Computed values

With SOGGA11, we obtain for PtCuAl₂ (space group P6̄m2, #187) (remark: without LO-TO splitting) a highest zone-center phonon of 330 cm⁻¹. With DFT-PBEsol, we obtain for TaRuCo (space group P6₃/mmc, #194) (at 9 GPa) a lowest optical phonon at the zone centre (negative if imaginary) of 93.21 cm⁻¹. With DFT-PBEsol, we obtain for Ba₅SrO₂S₄ (space group C2/m, #12) a static dielectric constant of 34. With HISS, we obtain for La4Lu (space group R-3m) (at 2 GPa) a volume of 36 Å³ per atom. Calculations on WPt₃Zn₂ (space group P4/mmm, #123) with DFT-PBEsol yield a lowest optical phonon at the zone centre (negative if imaginary) of 52.23 cm⁻¹. With DFT-PBEsol, we obtain for TiTaWPt (space group P4mm, #99) a lowest optical phonon at the zone centre (negative if imaginary) of 110.4 cm⁻¹. In experiments on unstrained W0.5Mo0.5S2 (alloy, 2H, P63/mmc), the smallest direct gap is 1.94 eV (80 K, reflectance spectroscopy). With N12-SX, we obtain for ordered W₀.₅Mo₀.₅S₂ (space group P6̄m2, #187) (+4.5% biaxial strain in the (0001) plane) a theoretical smallest direct gap of 1.413 eV. Calculations on CsLiGeF₆ (space group P312, #149) (+3% biaxial strain in the (0001) plane, other dimensions held) with SevenNet-l3i5 (machine-learned potential) (remark: without LO-TO splitting) yield a highest zone-center phonon of 554 cm⁻¹.